Simulation summary

HSE predicts that Ta6AlGaP [P-6] has a formation enthalpy of -0.50 eV per atom. GGA-PBEsol gives CoFe6Si [#123] (+1% biaxial strain in the (110) plane) a strain perpendicular to the (110) plane of -1.221 %. HSE gives KCN [R3m] a formation enthalpy of -0.27 eV per atom. Experimentally, KCN (Fm-3m) has a formation enthalpy of -113 kJ/mol (298 K). MS2 predicts that IrNi2Si6 [I4/mmm] has a density of states within about 0.2 eV of the Fermi energy of 0.161 states/eV per atom. HSE predicts that Sn2Si2CGe3 [#35] (+3% shear strain between [001] and [010]) has a calculated band-gap energy of 0.00 eV. rSCAN predicts that Ba3As2O8 [#166] has a me* of 0.43 m0. r²SCAN gives Ba3SiO [#74] a Voigt–Reuss–Hill shear modulus of 15.22 GPa, an aggregate Young's modulus Y (VRH) of 40.70 GPa, a VRH Poisson's ratio of 0.337, a longitudinal wave speed cL in a polycrystal of 3.549 km/s and a polycrystalline transverse sound velocity of 1.760 km/s. GGA-PBEsol gives Hf2Pr2O5S2 [#139] (on the lattice of Pr2Ti2O5S2) a calculated band-gap energy of 0.00 eV. rVV10 predicts that VW3S6Se2 [#156] (at 4 GPa) has a net magnetic moment μ of 0.07 μB/atom. HSE gives BaSrCuO2F2 [Cmcm] a density of states within about 0.4 eV of the Fermi energy of 0.088 states/eV per atom. HSE predicts that CoRb2F6 [#225] (-3.6% uniaxial strain along [001]) has a calculated band-gap energy of 2.52 eV. GGA-PBEsol gives AlZnTi [#194] (-2% uniaxial strain along [1-100]) an E_strained − E_unstrained of 4.056 meV/atom and a σ (uniaxial, tension positive) of -4.395 GPa. SevenNet-l3i5 (machine-learned potential) gives Hf3C2Sb [#194] (-1.5% biaxial strain in the (0001) plane) an E_strained − E_unstrained of 6.758 meV/atom and a mean in-plane stress (negative in compression) of -4.621 GPa. r²SCAN predicts that AlCu3Ag4 [#139] (on the lattice of Pt4Cu3Al) has an average nearest-neighbor distance ⟨dNN⟩ of 2.620 Å and an average of the 12 shortest interatomic distances from the Ag site of 2.692 Å. PET-OMat-S (machine-learned potential) predicts that Al8Ga4PtAgLa2 [#139] has a Voigt–Reuss–Hill shear modulus of 33.37 GPa, an aggregate Young's modulus Y (VRH) of 88.05 GPa, a c11 of 118.3 GPa, a c12 of 50.40 GPa, a c13 of 72.23 GPa and a c33 of 105.6 GPa. WC gives MnCa2N3 [#2] a max. atomic spin moment ms of 0.602 μ_B. SevenNet-l3i5 (machine-learned potential) predicts that 4H-zinc monosulfide (+1% uniaxial strain along [0001]) has a cell volume per atom of 20.4 A^3/atom. In experiments on unstrained ZnS (4-layer polytype, P63mc), the volume is 19.81 Å³/atom (diffraction). PBE0-1/3 predicts that TlScK2Cl6 [#146] (R3 order with 80% unlike pairs) has a calculated band-gap energy of 6.38 eV. PBEsol+D3 gives mercury monoxide (HgO) [#154] (+1.5% biaxial strain in the (10-10) plane) (remark: doubtful: the k-points may have missed a band edge, or a crossing of bands) a me* of 2.19 m0. r²SCAN predicts that Ga6ScY [#123] has a ρ_calc of 6.359 g/cm^3, an average nearest-neighbor distance ⟨dNN⟩ of 2.901 Å, a cell parameter a of 4.164 Å, a c-axis length of 8.316 Å and an average of the 12 shortest interatomic distances from the Ga site of 2.943 Å. r²SCAN predicts that WMn3O6 [#148] (-1.5% uniaxial strain along [11-20]) (remark: not the ground state; doubtful) has a directionally averaged hole effective mass (harmonic mean) of 2.227 m0. r2SCAN+rVV10 predicts that Pb2SrTe3 [#164] has a calculated direct gap Eg,dir of 1.523 eV. GGA-PBEsol gives D03 AlCu3 a cell volume per atom of 12.0 A^3/atom. HSE06+D3 predicts that alpha-krypton(II) fluoride (at 4 GPa) has a me* of 0.92 m0. revTPSS gives A15 IrTi3 (+1.5% uniaxial strain along [110]) a calculated band-gap energy of 0.00 eV. Measurements on unstrained IrTi3 (Pm-3n) find a band gap of 0 eV (a metal, no gap). PET-OMAD-S (machine-learned potential) gives Sr2Ca2Sb2Se [I4/mmm] a cell volume per atom of 33.8 A^3/atom. r²SCAN gives AlZnHf2 [#47] a bulk modulus of 116 GPa. r2SCAN+D3(BJ) predicts that thiourea (CH4N2S) [Pnma] (at 4 GPa) has a me* of 1.23 m0. HLE16 gives C10H12O8 [#2] (at 2 GPa) (remark: doubtful) a directionally averaged hole effective mass (harmonic mean) of 6.403 m0. GGA-PBEsol gives Mg2CdHgSe4 [I-42m] a formation enthalpy of -0.80 eV per atom. DFT-LDA predicts that TlSe-type GaInTe2 (+3% uniaxial strain along [100]) has a calculated band-gap energy of 0.00 eV. r²SCAN predicts that Mg4YSe5 [I4/mmm] (on the lattice of Mg4ScSe5) has an average nearest-neighbor distance ⟨dNN⟩ of 2.696 Å and an average of the 6 shortest interatomic distances from the Y site of 2.773 Å.